Simulation summary

MACE-MPA-0+D3(BJ) (machine-learned potential) gives CsRbNi2Cl6 (P-6m2, no. 187) a shear modulus (VRH average) of 11.10 GPa, an isotropic Young's modulus in the Voigt–Reuss–Hill (VRH) scheme of 28.49 GPa, a frequency of the highest optical mode at Γ in the computed cell of 277.3 cm^-1, a ΔH_mix relative to CsNiCl3 (P63/mmc) and RbNiCl3 (P63/mmc) of 1.814 meV/atom, a Hill-averaged Poisson ratio of 0.283 and a polycrystalline P-wave velocity of 3.232 km s⁻¹.
PBE gives the (11-20) surface of ScZnInO4 (R3m, no. 160) (thickness t = 6.8 Å) (remark: doubtful: it includes the strain energy of another functional's geometry) a surface energy γ of 1.13 J/m^2.
PBEsol predicts that the (110) surface of manganese monosulfide (MnS) (Fm-3m, no. 225) (thickness t = 5.1 Å) has a net magnetization of 1.68 μB/atom.
PBE gives TaMoCN (P3m1, no. 156) an electronic DOS g(E_F) of 0.249 states/eV per atom.
PBEsol predicts that the (100) surface of orthorhombic zinc silicon nitride (Pna2_1, no. 33) (thickness t = 13.1 Å) has a surface energy γ of 2.09 J/m^2.
PBEsol predicts that tellurium-site bismuth in a sheet of Sc2Se2Te (1/7 substitution) (remark: doubtful: the moment doesn't fit the electron count, so bands are partly filled on this k-mesh) has a net spin magnetic moment per cell of 0.519 μB and a highest spin magnetic moment among all atomic sites of 0.072 μB.
PBEsol gives germanium-site aluminum in ordered NiGe0.25Si0.75 (R3, no. 146) (1/4 substitution) a cell parameter a of 6.345 Å, a c of 7.887 Å, an average distance from the dopant site to its 7 nearest neighbors of 2.450 Å and a ΔV/V (per-atom volumes) of -0.613 %.
PBEsol predicts that ruthenium monophosphide (RuP) (Pnma, no. 62) has a mean density of states in a window of roughly ±0.2 eV centred on E_F of 0.523 states/eV per atom.
PBEsol predicts that the (010) surface of CaZrCo4Si4 (C2/m, no. 12) (thickness t = 7.6 Å) has a computed E_gap of 0.00 eV.
PBEsol gives the (11-20) surface of ZrTiN2 (R-3m) (4.7 Å film) (remark: doubtful) a mean density of states in a window of roughly ±0.2 eV centred on E_F of 0.525 states/eV per atom.
PBEsol predicts that a neutral Be-on-Zn antisite in BeZnSe2 (P3m1) (36-atom cell) has an average outward breathing displacement of the defect's nearest neighbours of -0.156 Å and a largest host-atom relaxation distance of 0.164 Å.
Experimentally, Ti (P63/mmc) has a mean surface energy of 1.7 J/m². LDA (VWN) predicts that the (0001) surface of α-titanium (P6_3/mmc, no. 194) (thickness t = 7.0 Å) (remark: doubtful: it includes the strain energy of another functional's geometry) has a surface energy γ of 2.21 J/m^2.
PBE+D3(BJ) gives a free-standing 2D crystal of BiSbSeTe2 (R3m, no. 160) (1L) an electron effective mass m* of 0.10 m0.
HSE06 gives K2CdZnBi2 (P-6m2, no. 187) a computed E_gap of 0.00 eV.
PBE+D3(BJ) gives a free-standing 2D crystal of 2H-tantalum(IV) sulfide (1L) an energy of cleavage of 0.52 J/m^2.
PBE predicts that the (010) surface of TaNbAsP (Pc, no. 7) (thickness t = 9.6 Å) has a surface energy γ of 1.87 J/m^2.
Experiment gives BN (hexagonal (layered), P63/mmc) a smallest direct gap of 6.42 eV (film, 300 K, photocurrent excitation spectroscopy). GLLB-SC predicts that a free-standing 2D crystal of boron nitride (BN) (P-6m2, no. 187) (N = 2 layers) has a computed direct band gap of 7.700 eV.
PBEsol predicts that the (010) surface of orthorhombic platinum silicide (thickness t = 10.8 Å) has a surface energy γ of 1.70 J/m^2.
PBEsol gives a neutral missing tin atom in ordered Sn0.2Si0.3Ge0.5 (I-4m2, no. 119) (30-atom supercell) a computed energy separation between the highest filled and lowest empty states of 0.000 eV.
GLLB-SC gives a free-standing 2D crystal of ordered In0.5Ga0.5Se (P6_3mc, no. 186) (N = 4 layers) a computed direct band gap of 1.158 eV.
rSCAN predicts that the (010) surface of TiSiN2O (Cc, no. 9) (thickness t = 11.6 Å) has an ionization energy of 5.47 eV.
PBEsol gives silicon-site vanadium (site 1 of 2) in HfZrSi2O8 (Cm, no. 8) (1/6 substitution) a cell parameter a of 12.22 Å, a lattice constant b of 3.764 Å, a c of 6.467 Å, an average distance from the dopant site to its 6 nearest neighbors of 1.941 Å and a ΔV/V (per-atom volumes) of 1.798 %.
PBE predicts that the (100) surface of indium bismuthide (InBi) (P4/nmm, no. 129) (thickness t = 7.3 Å) has a WF of 3.97 eV.
PBEsol gives ordered Sn0.125Ge0.25Si0.625 (Amm2, no. 38) a volume per atom of 22.3 Å^3/atom.
r2SCAN predicts that Li4Mg2Ag8ZnCd (P2/m) (remark: doubtful: it includes the strain energy of another functional's geometry) has a ΔH_mix relative to Li2MgAg4Cd (R-3m) and Li2MgAg4Zn (R-3m) of -0.190 meV/atom.
r2SCAN predicts that a neutral Pt vacancy (next to 12 Pt) in Pt7Au (Fm-3m) (32-atom cell) has a mean density of states in a window of roughly ±0.4 eV centred on E_F of 1.174 states/eV per atom.
In experiments on Al (Fm-3m), the volume is 16.41 Å³/atom (diffraction). MACE-MPA-0 (machine-learned potential) predicts that dhcp aluminum (P6_3/mmc, no. 194) has a volume per atom of 16.5 Å^3/atom.
RPBE gives NbReSi (P-62m, no. 189) a mean density of states in a window of roughly ±0.2 eV centred on E_F of 0.692 states/eV per atom.
PBEsol predicts that NbWGeSi3 (Pm, no. 6) has a mean density of states in a window of roughly ±0.4 eV centred on E_F of 0.266 states/eV per atom.
r²SCAN+rVV10+SOC gives ordered GeS0.5Se0.5 (P2_1/m, no. 11) a harmonic average of the effective mass of holes over crystal directions of 0.541 m0.
rVV10 predicts that ordered GeSe0.25S0.75 (R3m, no. 160) has an incompressibility of 40 GPa.
MACE-MPA-0 (machine-learned potential) predicts that a neutral missing gallium atom (site 1 of 2) in InGa2AlO6 (Cm, no. 8) (supercell size: 30 atoms, reference: pure elements) has a defect formation enthalpy ΔH_f of 9.32 eV.